Task: estimate the rSCAN result for moly disilicide (MoSi2) [Fm-3m, #225].
Answer: theoretical band gap 0.00 eV

As measured, PbSnO3 (Fd-3m) has a band gap of 2.8 eV (powder, UV-vis diffuse reflectance).
Task: estimate the GW (G0W0 from PBE) result for cubic perovskite lead metastannate (starting symmetry: Pmmm).
Answer: theoretical band gap 2.64 eV

Task: estimate the GW (G0W0 from PBE) result for anhydrous lithium hydroxide (LiOH) [P4/nmm, #129].
Answer: theoretical band gap 7.48 eV

Task: estimate the DFT (PBE) result for WGeSn [C2/m, #12].
Answer: theoretical band gap 0.00 eV

Task: estimate the HSE06@PBE result for B2CS [R3m, #160] (at a pressure of 3 GPa).
Answer: theoretical band gap 1.86 eV

When Cd0.25Zn0.75O (alloy, P63mc) is measured, the band gap is 2.46 eV (film, near-band-edge luminescence).
Q: What does hybrid DFT (HSE06) give for ordered Cd0.25Zn0.75O [Pm, #6] (biaxially strained by -1.5% in the (001) plane)?
A: The theoretical band gap is 1.87 eV.

Q: What does DFT (PBE) give for InGa3PSb3 [R3m]?
A: The theoretical band gap is 0.00 eV.

Q: What does DFT (PBE) give for NbWTe4 [P-6m2, #187] (under uniaxial strain of +2% in the [1-100] direction)?
A: The theoretical band gap is 0.00 eV.

Q: What does DFT (r2SCAN) give for Pt2Ru3 [I4/mmm, #139] (using the Pt2Ni3 cell parameters)?
A: The theoretical band gap is 0.00 eV.

Q: What does PBE0 give for ordered Ba0.5Ca0.5HfO3 [I4mm, #107]?
A: The theoretical band gap is 6.16 eV.

Task: estimate the GW (G0W0 from PBE) result for cubic cesium lead tribromide [Pm-3m, #221] (biaxially strained by +3% in the (111) plane).
Answer: theoretical band gap 2.36 eV

In the lab, unstrained NaBr (Fm-3m) shows a band gap of 7.1 eV.
Q: What does hybrid DFT (HSE06) give for rock-salt sodium bromide ((111) biaxial strain, ε∥ = +1.5%, ε⊥ = 0)?
A: The theoretical band gap is 5.07 eV.

Task: estimate the DFT (PBE) result for Ge2InSbTe5 [Cm, #8] (biaxially strained by +3% in the (100) plane) (remark: doubtful: the k-points may have missed a band edge, or a crossing of bands).
Answer: theoretical band gap 0.35 eV

Task: estimate the DFT (PBEsol) result for matlockite-type BaFI [P4/nmm] (-0.8% uniaxial strain along [100]).
Answer: theoretical band gap 3.70 eV

Task: estimate the GFN1-xTB (tight binding) result for ordered WSe1.75Te0.25 [P3m1, #156] (biaxially strained by +3% in the (0001) plane).
Answer: theoretical band gap 0.86 eV

Q: What does HSE06@PBE give for InGaAlN3 [P3m1, #156]?
A: The theoretical band gap is 1.80 eV.

Task: estimate the PBE+D3(BJ) result for AlBN2 [P3m1, #156].
Answer: theoretical band gap 1.60 eV

In the lab, Mg0.25Zn0.75O (alloy, P63mc) shows a band gap of 3.83 eV (film, optical absorption).
Q: What does HSE06@PBE give for ordered Mg0.25Zn0.75O [I-42m, #121] (biaxially strained by +1.5% in the (100) plane)?
A: The theoretical band gap is 2.92 eV.

Q: What does DFT (r2SCAN) give for Ge2SiC [P-4m2, #115]?
A: The theoretical band gap is 0.00 eV.

Task: estimate the DFT (r2SCAN) result for NbWMo2 [Fm-3m, #225].
Answer: theoretical band gap 0.00 eV

Experiment gives GeO2 (rutile, P42/mnm) a band gap of 4.68 eV.
Task: estimate the HSE06@PBE result for beta-quartz germanium oxide [P6222, #180].
Answer: theoretical band gap 5.19 eV

Q: What does DFT (PBEsol) give for VTaSe4 [P-6m2, #187] (biaxially strained by +0.8% in the (0001) plane)?
A: The theoretical band gap is 0.00 eV.

Q: What does DFT (LDA) give for SnPtS4 [P-3m1, #164]?
A: The theoretical band gap is 0.43 eV.

Task: estimate the DFT (PBEsol) result for Ge5SnN8 [Pm].
Answer: theoretical band gap 1.48 eV